According to PET-OMAD-S (machine-learned potential), NbIrAl2 [P4/mmm] has a volume of 14.9 Å³ per atom.

According to HSEsol, Ca₂H₂BrI [P4mm] has a volume of 21.2 Å³ per atom.

At the r²SCAN level, Hg₇Se₂Te₅ [R3m] shows a volume of 33.8 Å³ per atom.

According to PBEsol, Ba₃CaFe₂S₉ [P3m1] (remark: not the ground state) has a volume of 21.6 Å³ per atom.

According to r²SCAN, SrCdC₂N₄ [R3̄m] (m/n superlattice, m = 1, n = 1) has a volume of 15.2 Å³ per atom.

According to LDA, In4PAs2Sb [P-4m2] has a volume of 28.4 Å³ per atom.

According to r²SCAN+D3(BJ)-ATM, BaSrTe2 [R-3m] has a volume of 40.1 Å³ per atom.

At the HSEsol level, HfTi₂AlB [P4/mmm] shows a volume of 16.1 Å³ per atom.

According to optB88-vdW, PdPbF₆ [R3̄] has a volume of 15.4 Å³ per atom.

According to PBEsol, Zr₄SiC₂P [P6̄m2] has a volume of 15.6 Å³ per atom.

At the r²SCAN level, Y₂PdZnAl₄ [Amm2] shows a volume of 18.8 Å³ per atom.

At the HISS level, Zr₂TiN₃ [Immm] shows a volume of 11.0 Å³ per atom.

According to r²SCAN, Sr₂CaZn₂P₄ [C2/m] has a volume of 22.0 Å³ per atom.

At the SevenNet-0 (machine-learned potential) level, Ti₂PtPdCu₂Al₂ [P4̄m2] (remark: doubtful: it relaxed to a cell whose proportions differ from the given one's by over 8%) shows a volume of 14.4 Å³ per atom.

According to r²SCAN, Ti₄TaV₃Mn₂ [Amm2] (uniaxial strain ∥ [100]: +3%) has a volume of 14.7 Å³ per atom.

At the r²SCAN level, NaCl-type scandium monoselenide (under biaxial strain of -1% in the (001) plane) shows a volume of 20.0 Å³ per atom. Measurements on unstrained ScSe (Fm-3m) find a volume of 20.09 Å³/atom (diffraction).